PBEsol gives MgCo2B2 (I4/mmm, No. 139) a cell volume per atom of 9.6 A^3/atom.

As measured, AgAuCl4 (C2/c) has a volume of 24.88 Å³/atom (diffraction). rVV10 predicts that AgAuCl4 (C2/c, No. 15) has a cell volume per atom of 24.5 A^3/atom.

PBEsol gives La2PdZn (P21/m, No. 11) a cell volume per atom of 25.3 A^3/atom.

r2SCAN gives MgSn2Sb2 (Cmc21, No. 36) a cell volume per atom of 29.3 A^3/atom.

r2SCAN gives W4Pt4Ag3Au (I4mm, No. 107) a cell volume per atom of 16.1 A^3/atom.

r2SCAN gives K4Au2PSb (Amm2) a cell volume per atom of 31.3 A^3/atom.

PBEsol gives MgCd2S3 (Immm) a cell volume per atom of 19.0 A^3/atom.

PET-OMAD-S (machine-learned potential) gives WMoGe4 (P4/mmm, No. 123) a cell volume per atom of 14.9 A^3/atom.